Calculated properties

| formula | space group | system | theory | remark | formation energy from the elements [eV/atom] | lab value |
|---|---|---|---|---|---|---|
| BaMn2PAs | I4mm, No. 107 | - | r2SCAN meta-GGA | doubtful: it includes the strain energy of another functional's geometry | -0.71 | - |
| NaSr3PbB3N6 | R-3m, No. 166 | - | HSE06 hybrid DFT | - | -0.83 | - |
| Fe6BGe2 | P-62m, No. 189 | - | r2SCAN meta-GGA | - | -0.10 | - |
| CaZnP | C2/m, No. 12 | - | HSE06 hybrid DFT | - | -0.83 | - |
| MgPSe3 | - | sheet | DFT-LDA | - | -0.57 | - |
| Hf2VSe6 | R-3 | - | MACE-MPA-0 (machine-learned potential) | doubtful: it includes the strain energy of another functional's geometry | -1.09 | - |
| SrCaPd2O6 | Amm2, No. 38 | - | r2SCAN meta-GGA | - | -1.68 | - |
| Ti3Zn2Ga | P4/mmm | - | HSE06 hybrid DFT | doubtful: it includes the strain energy of another functional's geometry | -0.28 | - |
| BeHg2Te3 | Cmc21, No. 36 | - | r2SCAN meta-GGA | - | -0.27 | - |
| Co6HfGe4 | P-6m2 | - | DFT (PBEsol) | - | -0.38 | - |
| Ag4Zn4Al3GaTe12 | P1 | - | DFT (PBEsol) | - | -0.30 | - |
| HgZn2S3 | P3m1, No. 156 | - | DFT (PBEsol) | - | -0.59 | - |
| Cu4CrFeSn2S8 | I-4m2, No. 119 | - | MACE-MPA-0 (machine-learned potential) | - | -0.33 | - |
| SrCa4MgO6 | C2/m, No. 12 | - | HSE06 hybrid DFT | - | -2.88 | - |
| FeCoPt | P-6m2, No. 187 | - | SevenNet-l3i5 (machine-learned potential) | - | -0.25 | - |
| TaW2Mo | Imm2 | - | r2SCAN meta-GGA | - | -0.10 | - |
| WRu5Si4 | P4/mmm, No. 123 | - | r2SCAN meta-GGA | - | -0.55 | - |
| ZrS3 | P21/m, No. 11 | - | rMS-RPBEl | doubtful: it includes the strain energy of another functional's geometry | -1.16 | formation enthalpy -619.8 kJ/mol (powder, assessed value from Chemical Thermodynamics of Zirconium) |
| Ba2PtCuZn6 | R-3m, No. 166 | - | HSE06 hybrid DFT | doubtful: it includes the strain energy of another functional's geometry | -0.33 | - |
| Y3NiLiCuAl3 | P-62c, No. 190 | - | r2SCAN meta-GGA | doubtful: it includes the strain energy of another functional's geometry | -0.43 | - |
| La2Pd3AgP4 | P-4m2 | - | vdW-DF2 | - | -0.74 | - |
| CuGeAsSe | R3m, No. 160 | - | BEEF-vdW | doubtful: it includes the strain energy of another functional's geometry | -0.13 | - |
| Sr2In3Bi2 | C2/m, No. 12 | - | HSE06 hybrid DFT | doubtful: it includes the strain energy of another functional's geometry | -0.46 | - |
| La4Pd3PtSi4 | C2 | - | AM05 | doubtful: it includes the strain energy of another functional's geometry | -0.97 | - |